PBE+U gives rhombohedral CoLi2O8Ti3 in R-3m an E_f of -2.96 eV per atom.

r²SCAN predicts that trigonal MgS in P3m1 has a static dielectric constant κ of 6.3. In experiments on MgS (rock salt, Fm-3m), the static permittivity is 11.

r²SCAN predicts that alpha-AlH3 (+2% uniaxial strain along [0001], other dimensions held) has a min. optical phonon freq. at Γ (imag. as negative) of 320.7 cm^-1.

GW (G₀W₀@PBE) gives CdI2-type I2Mg in P-3m1 (+2% biaxial strain in the (0001) plane) a theoretical band-gap energy of 5.02 eV.

PBE predicts that monoclinic AlAs4Ga4P in Cm (+2.25% biaxial strain in the (001) plane) has a m_e* of 0.06 m₀.

rev-vdW-DF2 gives tetragonal CdO2Zn in P4/nmm a density of states within about 0.2 eV of the Fermi energy of 0.180 states/eV per atom.

PBEsol gives monoclinic Al2Be2CuZn in Pm a density of states within about 0.4 eV of the Fermi energy of 0.242 states/eV per atom.

r²SCAN gives GeSi2C2Sn in P3m1 (+1.6% uniaxial strain along [11-20]) a density of states within about 0.4 eV of the Fermi energy of 0.090 states/eV per atom, an energy difference ΔE with respect to the unstrained lattice of 2.050 meV atom⁻¹ and a stress along the uniaxial loading direction (positive for tension) of 2.745 GPa.

PBE+SOC gives a nanosheet of InSSbTe2 (on the lattice of BiSbSTe2) a theoretical band-gap energy of 0.32 eV.

r2SCAN+rVV10 gives monoclinic C3NbTa2 in C2/m (C2/m order) (remark: doubtful: it includes the strain energy of another functional's geometry) an energy relative to the Immm ordering of -0.181 meV atom⁻¹.

HSE06@PBE gives NaLaSn2O6 in Pmm2 a theoretical band-gap energy of 3.60 eV.

PET-MAD-S 1.6 (machine-learned potential) gives antifluorite Li2O (+2% biaxial strain in the (111) plane, other dimensions held) (remark: without LO-TO splitting) a highest-frequency Γ mode without LO–TO splitting of 543 cm^-1. In experiments on unstrained Li2O (antifluorite, Fm-3m), the highest zone-centre phonon is 520 cm⁻¹ (powder, Raman spectroscopy).